{"formula": "ZnIrP2", "sg": "R3m", "xc": "DFT-PBEsol", "formation energy from the elements [eV atom⁻¹]": -0.10}
{"formula": "HfSiCSn", "sg": "P3m1", "xc": "SevenNet-l3i5 (machine-learned potential)", "remark": "without LO-TO splitting", "highest Γ-point phonon frequency [cm-1]": 927}
{"formula": "ordered Mg0.25Cd0.5Zn0.25Se", "sg": "Amm2", "xc": "DFT-PBEsol", "cell volume per atom [Å³ per atom]": 26.2}
{"formula": "FeInGaO4", "sg": "R3m", "xc": "DFT-PBE", "remark": "not the ground state", "formation energy from the elements [eV atom⁻¹]": -1.44}
{"formula": "Rb2NiF6 (rubidium hexafluoronickelate(IV))", "sg": "Fm-3m", "case": "biaxial ε∥ = +3%, (001) plane", "xc": "AM05", "cell volume per atom [Å³ per atom]": 18.3, "experimental value": "unstrained Rb2NiF6 (Fm-3m): volume = 16.83 Å³/atom (diffraction)"}
{"formula": "ordered In0.5Sc0.5N", "sg": "P-4m2", "xc": "DFT-PBE", "lowest zone-centre optic mode frequency (negative when imaginary) [cm-1]": 157.1}
{"formula": "IrCuAl", "sg": "Fmmm", "xc": "DFT-PBEsol", "formation energy from the elements [eV atom⁻¹]": -0.07}
{"formula": "Cu3Au-type PdCu3", "case": "fixed AuCu3 cell", "xc": "PET-MAD-S 1.6 (machine-learned potential)", "B0 [GPa]": 98}